HSE06 run on strontium hexafluorogermanate (Fm-3m, No. 225), (110)-oriented surface, thickness t = 14.9 Å finished: calculated band gap = 6.99 eV
HSE06 run on RhSrBaGe (R3m, No. 160), Mg-for-Sr substitution, 1/7 substitution finished: density of states within about 0.4 eV of the Fermi level = 0.740 states/eV per atom
GGA-PBEsol run on CoRh4 (C2/m, No. 12), (001)-oriented surface, thickness t = 11.2 Å finished: net magnetic moment = 0.40 μB per atom
r2SCAN+D3(BJ)+SOC run on RhTa2Zr2 (I4/mmm, No. 139), (110)-oriented surface, thickness t = 4.7 Å finished: calculated band gap = 0.00 eV
optPBE-vdW run on Cu2NiLa (P63/mmc, No. 194) finished: density of states within about 0.4 eV of the Fermi level = 0.747 states/eV per atom, shear modulus (Hill average) = 20.97 GPa, Young's modulus (Hill average) = 57.97 GPa, elastic constant C11 = 123.3 GPa, elastic constant C12 = 85.79 GPa, elastic constant C13 = 51.90 GPa
SevenNet-0 (machine-learned potential) run on Co2CdSi (Cmmm) finished: elastic constant C44 = 44.49 GPa, Poisson's ratio (Hill average) = 0.361, longitudinal speed of sound in a polycrystal = 5.635 km/s, transverse speed of sound in a polycrystal = 2.624 km/s, elastic Debye temperature = 374.2 K
LDA run on Ga2In3As3PSb (Cm, No. 8) (remark: doubtful: it includes the strain energy of another functional's geometry) finished: energy of mixing from In3Ga2P4Sb and In3Ga2As4Sb in the R3m structure = 7.829 meV/atom
PET-MAD-S 1.6 (machine-learned potential) run on Cu2MgCaP2 (P-3m1, No. 164), neutral Ca interstitial, relative to the pure elements, supercell of 24 atoms finished: formation energy = 1.72 eV
r2SCAN+D3(BJ) run on Rb2AsOF5 (I4mm, No. 107) (remark: doubtful) finished: hole mass (harmonic mean over directions) = 3.875 m_e
HSE12 run on Sn4Cu2Ni (C2/m, No. 12), (010)-oriented surface, thickness t = 8.2 Å finished: work function = 4.56 eV
LDA run on NaTiS2, (11-20) film, about 10 Å thick, with K for the outermost Na finished: work function = 3.07 eV
GGA-PBEsol run on Bi4GaCa2 (I4/mmm, No. 139), neutral Ca antisite on the Bi site, 28-site supercell finished: density of states within about 0.4 eV of the Fermi level = 0.408 states/eV per atom
PET-MAD-S 1.6 (machine-learned potential) run on In4CuPd5 (P4/mmm, No. 123), (110)-oriented surface, thickness t = 4.5 Å finished: surface energy = 0.98 J/m²
PET-OMat-S (machine-learned potential) run on ZrHfGe2 (R-3m, No. 166), neutral Hf antisite on the Zr site, relative to the pure elements, supercell of 28 atoms finished: formation energy = 0.33 eV
r²SCAN run on NiSiO3 (C2/c), neutral Ni vacancy (4-fold site), 40-atom cell, from the pure elements finished: formation energy = 3.66 eV
AM05 run on SnInPd4Ca2 (P-3m1, No. 164), (10-10)-oriented surface, thickness t = 11.8 Å finished: work function = 3.02 eV
r²SCAN run on Al7Ag5Y (C2, No. 5), neutral Al antisite on the Ag site (next to 4 Ag and 6 Al), 26-site supercell finished: mean outward shift of the defect site's first shell of neighbours = 0.002 Å, largest shift of a host atom = 0.102 Å
PET-OMat-S (machine-learned potential) run on CuYbAs2 (P4/nmm, No. 129) finished: formation energy = -0.78 eV per atom
MGGAC run on PdGeS3, Fe-for-Pd substitution in a sheet, 1/4 substitution (remark: doubtful) finished: ionization potential = 5.31 eV
HSE06+D3 run on silicon(IV) selenide (P-4m2, No. 115), freestanding sheet, 2L finished: cleavage energy = 0.19 J/m²
DD-r2SCANH run on AgRbO2 (Cmcm, No. 63) finished: calculated band gap = 3.71 eV
GGA-PBEsol run on PtAg3, (11-20) film, about 8 Å thick ({110} on the underlying cubic axes) finished: lattice constant a = 4.860 Å, lattice constant b = 9.549 Å, mean distance to the nearest neighbour = 2.732 Å, height between the outermost atoms = 7.036 Å
HSE06 run on HgCu2SiSeSTe2 (Cm, No. 8) finished: density = 6.045 g/cm³, mean distance to the nearest neighbour = 2.364 Å, lattice constant a = 8.462 Å, lattice constant b = 8.428 Å, lattice constant c = 6.980 Å, β of the conventional cell = 127.2 °
HSE06 run on Ba4AsP (P4/mmm, No. 123), (101)-oriented surface, thickness t = 17.6 Å finished: work function = 1.93 eV
HSE06 run on ZnRbP (P-6m2, No. 187), (11-20)-oriented surface, thickness t = 6.1 Å finished: ionization potential = 3.92 eV
HSE03 run on SrRuIrGa2 (I-4m2), (100) surface, 8.5 Å film finished: calculated band gap = 0.00 eV
optPBE-vdW run on PtSn2Se6 (C2/m, No. 12), freestanding sheet, number of layers: 1 (remark: doubtful: it includes the strain energy of another functional's geometry) finished: formation energy = -0.27 eV per atom
r²SCAN run on spinel ZnGa2O4 (Fd-3m), Hf substituting for Zn, 12.5% Hf finished: lattice constant a = 8.413 Å, mean distance from the doped site to its 4 nearest neighbours = 1.960 Å, change in volume per atom = 3.081 %
r²SCAN run on zinc-blende ScN (F-43m) finished: volume = 14.6 Å³ per atom [experiment: ScN (Fm-3m): volume 11.46 Å³/atom (diffraction)]
HSE06 run on Ti2Hf3S4Se6, Ga-for-Ti substitution (next to 1 S and 5 Se) in a sheet, 1/4 substitution (remark: doubtful) finished: work function = 6.38 eV
r2SCAN+D3(BJ)+SOC run on RhScSi3 (Cmmm, No. 65), Pt-for-Rh substitution, 10% Pt substitution finished: density of states within about 0.4 eV of the Fermi level = 0.385 states/eV per atom
r2SCAN+rVV10 run on GeBi2S2Te2 (R3m, No. 160) finished: calculated band gap = 0.97 eV